Simulation summary

Crystal, Space group, System, experimental value, Functional, Remark, Result
cubic AsRhS, P213, -, AsRhS (phase not stated): band gap = 1.2 eV, r2SCAN, -, theoretical band gap 1.42 eV
monoclinic MgPbSe6Sn4, P2/m, -, -, LDA, -, ΔEf -0.52 eV per atom
wurtzite beryllium oxide, P63mc, +1.2% axial strain in the [1-100] direction, "unstrained BeO (bromellite (wurtzite type), P63mc): refractive index = 1.719 (at 589 nm); unstrained BeO (wurtzite, P63mc): exciton binding energy = 175 meV", HSE06+BSE, -, electron–hole binding energy of the lowest direct excitonic state 0.656 eV; EX (lowest bright state) 8.774 eV; BSE refractive index at 589 nm 1.792
tetragonal ordered Zn0.5Cd0.25Hg0.25Se, I-42m, -, -, MS-PBEl, -, electron effective mass m* 0.06 mₑ
cubic ordered NbRhSb0.25P0.75, P-43m, -, -, PBEsol, -, B0 190 GPa
triclinic Hg2I2Sb, P-1, -, -, r2SCAN+D3(BJ)-ATM, -, ΔEf -0.40 eV per atom
hexagonal CoRuTa, P63/mmc, +1.5% axial strain in the [0001] direction, -, MS2, -, theoretical band gap 0.00 eV
Ca3AsFBr2, P4/mmm, -, -, SevenNet-0 (machine-learned potential), -, lowest optical-branch frequency at the BZ center (negative for an imaginary mode) -165.5 1/cm
tetragonal GeInLa2, P4/mmm, -, -, PBEsol, -, ΔEf -0.65 eV per atom
hexagonal ScTi5, P-62m, -, -, HSE06, -, elastic stiffness c33 179.6 GPa; elastic stiffness c44 68.53 GPa; isotropic Poisson ratio (VRH) 0.258; polycrystalline P-wave velocity 6.715 km s⁻¹; shear sound speed (polycrystalline) 3.837 km s⁻¹; θD from elastic constants 482.6 K
triclinic GaOPS3, P1, -, -, mTASK, doubtful, mh* (harmonic average over directions) 1.616 mₑ
rhombohedral CuPt3Y2, R-3m, -, -, PBEsol, -, lowest optical-branch frequency at the BZ center (negative for an imaginary mode) 45.15 1/cm; ρph(300 K) in the ab plane 33.55 micro-ohm cm; 300 K lattice-scattering resistivity along c 17.81 micro-ohm cm; λep 0.325; 300 K electron mean free path 5.946 nm
Cd3Mg2S4Te, R3m, -, -, r2SCAN, -, lowest optical-branch frequency at the BZ center (negative for an imaginary mode) 28.13 1/cm; average lattice thermal conductivity at 300 K 7.035 W/m·K; 300 K lattice thermal conductivity (LTC) transverse to the c axis 8.643 W/m·K; mean κ_lat of the monoisotopic crystal at T = 300 K 7.263 W/m·K
tetragonal AgNi5, P4/mmm, -, -, PBEsol+DMFT, -, largest lasting magnetic moment of any d shell in the paramagnetic regime 0.378 Bohr magnetons; maximum short-time (τ = 0) d-shell moment 1.041 Bohr magnetons; ratio of the quasiparticle effective mass to the band mass 2.459
rhombohedral Ga2O5Zn2, R3m, (10-10)-plane biaxial strain: +1.5%, -, r2SCAN+D4, -, theoretical smallest direct gap 1.632 eV
orthorhombic AlLa3Sn2Y3Zn3, Imm2, -, -, HSE06, -, electronic DOS in a window of about ±0.4 eV centered on the Fermi energy 0.476 states/eV per atom
orthorhombic Cl4Na2Pb, Cmmm, -, -, PBEsol, -, mh* (harmonic average over directions) 1.741 mₑ; arithmetic mean of the Voigt and Reuss shear moduli 8.39 GPa; Hill-averaged Young's modulus 21.03 GPa; isotropic Poisson ratio (VRH) 0.254; polycrystalline P-wave velocity 2.713 km s⁻¹
orthorhombic PdPtTa2, Cmmm, -, -, optB88-vdW, -, electronic DOS in a window of about ±0.2 eV centered on the Fermi energy 0.670 states/eV per atom; avg. Fermi velocity vF 5.348 10⁵ m/s
tetragonal Cu2Ti3, I4/mmm, -, -, LDA, -, electronic DOS in a window of about ±0.2 eV centered on the Fermi energy 1.105 states/eV per atom
tetragonal lanthanum vanadate (LaVO4), I41/a, -, "LaVO4 (P21/c): highest zone-centre phonon = 882 cm⁻¹ (single crystal, polarized Raman)", HSE06, without LO-TO splitting, highest phonon wavenumber at q = 0 (without LO–TO splitting) 879 1/cm
AgAlTeSe, I212121, -, -, HSE06, -, theoretical band gap 2.06 eV
MoP2, Cmc21, -1% uniaxial strain along [100], -, HSE06, without LO-TO splitting, highest phonon wavenumber at q = 0 (without LO–TO splitting) 559 1/cm
rhombohedral C4Si3Ta, R3m, -, -, PBEsol, -, ΔEf -0.06 eV per atom
monoclinic I2PtTe, P21/m, -, -, rev-vdW-DF2, -, theoretical smallest direct gap 0.699 eV